DFT-LDA gives Bi2Ru2O7 [Fd-3m] (-0.5% isotropic strain within the (110) plane) a cell volume per atom of 11.8 A^3/atom. AM05 predicts that NaVO2 [C2/m] has a mean density of states in a window of roughly ±0.4 eV centred on EF of 0.593 states/eV per atom and a largest on-site spin moment of 1.555 μB. Experiment gives it an ordered moment of 0.98 μB (powder, for V). DFT-LDA gives GaAlSbAs [R3m] a formation energy per atom of -0.28 eV per atom. PET-OMAD-S (machine-learned potential) gives HfTaNb4N6 [Pm] (-3.6% strain along [010], no Poisson relaxation) a ΔE vs. the undeformed cell of 22.52 meV/atom and an axial stress under uniaxial loading (tensile positive) of -19.97 GPa.